DFT results

## Zr3WSSe7 (space group Pm)
GFN1-xTB (tight binding) results
remark: doubtful: it relaxed to a cell whose proportions differ from the given one's by over 8%
volume: 22.2 Å³/atom

## beta-PbO2, +1% biaxial strain in the (110) plane
DFT-r2SCAN results
volume: 14.3 Å³/atom
measured: unstrained PbO2 (P42/mnm): volume = 13.88 Å³/atom (diffraction)

## TiSi2S6 (space group P-31m)
LAK results
volume: 17.7 Å³/atom

## MnFe2Si (space group Fm-3m), -0.75% uniaxial strain along [001]
AM05 results
volume: 10.5 Å³/atom
measured: unstrained MnFe2Si (Fm-3m): volume = 10.92 Å³/atom (diffraction)

## NaMoCl6 (space group R-3), +3% uniaxial strain along [0001]
DFT-PBEsol results
volume: 25.1 Å³/atom

## Ta2V2WRu (space group P4mm)
rMS-RPBEl results
volume: 15.2 Å³/atom

## La2AuSi (space group Pmmm)
optB88-vdW results
volume: 26.0 Å³/atom

## Zr6Si2P (space group P-62m)
PET-MAD-S 1.6 (machine-learned potential) results
volume: 19.5 Å³/atom